ordered CdS0.625Se0.25Te0.125 in P3m1 by PET-OMat-S (machine-learned potential) => formation energy per atom -0.60 eV per atom
NbCoAl intermetallic in P-62m by rMS-RPBEl (remark: doubtful: it includes the strain energy of another functional's geometry) => formation energy per atom -0.35 eV per atom
Ti6TaAl5 intermetallic in Cmmm by r2SCAN meta-GGA => formation energy per atom -0.36 eV per atom
strontium vanadium oxide (Sr2V2O7) in Cmcm by WC (remark: doubtful: it includes the strain energy of another functional's geometry) => formation energy per atom -2.89 eV per atom
Cu2GeP2 in I-42d by GGA-PBEsol => formation energy per atom -0.01 eV per atom
PbSi4O9 in C2 by SCAN+rVV10 => formation energy per atom -2.82 eV per atom
MnGa2Al6 intermetallic in P-62c by PET-OMat-S (machine-learned potential) (remark: doubtful: it relaxed to a cell whose proportions differ from the given one's by over 8%) => formation energy per atom -0.01 eV per atom
Ga4NPAs2 in I-42m by SOGGA11 => formation energy per atom -0.12 eV per atom
GaAlBSb3 in Cm by GGA-PBEsol => formation energy per atom 0.13 eV per atom
Au2AsPSe8 in P-4 by GGA-PBEsol => formation energy per atom 0.05 eV per atom
magnesium silver manganese oxide (MgAg2Mn2O6) in R-3 by r2SCAN meta-GGA => formation energy per atom -1.71 eV per atom
copper cadmium gallium sulfide (CuCd2GaS4) in I-42m by HSE06 hybrid DFT => formation energy per atom -0.71 eV per atom
calcium magnesium antimonide (CaMgSb) in I4/mmm by HSE06 hybrid DFT (remark: doubtful: it includes the strain energy of another functional's geometry) => formation energy per atom -0.82 eV per atom
Cd3Mg2S4Se in Imm2 by PET-MAD-S 1.6 (machine-learned potential) => formation energy per atom -1.08 eV per atom
Hf2PdAs4 in P-4m2 by PET-MAD-S 1.6 (machine-learned potential) => formation energy per atom -0.75 eV per atom
Ag3SiTe4 in Pmn21 by r2SCAN meta-GGA => formation energy per atom -0.09 eV per atom
Ta4SnC2Te in P-6m2 by MS2 (remark: doubtful: it includes the strain energy of another functional's geometry) => formation energy per atom -0.32 eV per atom
scandium hafnium iron germanide (ScHfFeGe2) in C2/m by MACE-MPA-0 (machine-learned potential) => formation energy per atom -0.63 eV per atom
Sc5As4Se in Immm by r2SCAN meta-GGA => formation energy per atom -1.70 eV per atom
TiAg in R-3m by r2SCAN-L => formation energy per atom 0.21 eV per atom [experiment: TiAg (P4/nmm): formation enthalpy -3.199 kJ/mol (powder, direct synthesis calorimetry)]
NiCu2 in Cmcm by MACE-MPA-0 (machine-learned potential) => formation energy per atom 0.02 eV per atom
ordered Hg0.25Zn0.75S0.75Te0.25 in R3m by DFT-LDA (remark: doubtful: it includes the strain energy of another functional's geometry) => formation energy per atom -0.54 eV per atom
AsSeI in C2/m by rVV10 => formation energy per atom -0.35 eV per atom
CaV2Se4 in C2/m by GGA-PBEsol => formation energy per atom -1.05 eV per atom